K2LiGaAs2 (Cmce): calculated and measured properties

Volume
- lab: 24.63 Å³/atom (diffraction)
- calculated, DFT-PBEsol: 24.27 Å³/atom
- calculated, DFT-r2SCAN: 24.73 Å³/atom
- calculated, MACE-MPA-0 (machine-learned potential): 25.37 Å³/atom
- calculated, DFT-HSE06: 24.93 Å³/atom
- calculated, r2SCAN+rVV10+SOC: 24.27 Å³/atom
- calculated, r2SCAN+rVV10: 24.24 Å³/atom